Computed values

Compound; Space group; System; Method; Calculated band gap [eV]; measured
fergusonite yttrium niobate; C2/c, monoclinic; ε_biax = -2.25% in the (010) plane, all other strains zero; DFT-HSE06; 5.25; unstrained YNbO4 (C2/c): band gap = 4.4 eV (transmittance)
orthorhombic BiSc3O7; Cmcm, orthorhombic; -; DFT-HSE06; 3.01; -
monoclinic Au8Fe3; C2/m, monoclinic; non-spin-polarized; rVV10; 0.00; -
monoclinic ordered NaLiMg0.5Zn0.5Te2; Cm, monoclinic; +3.6% axial strain in the [010] direction; MVS; 2.16; -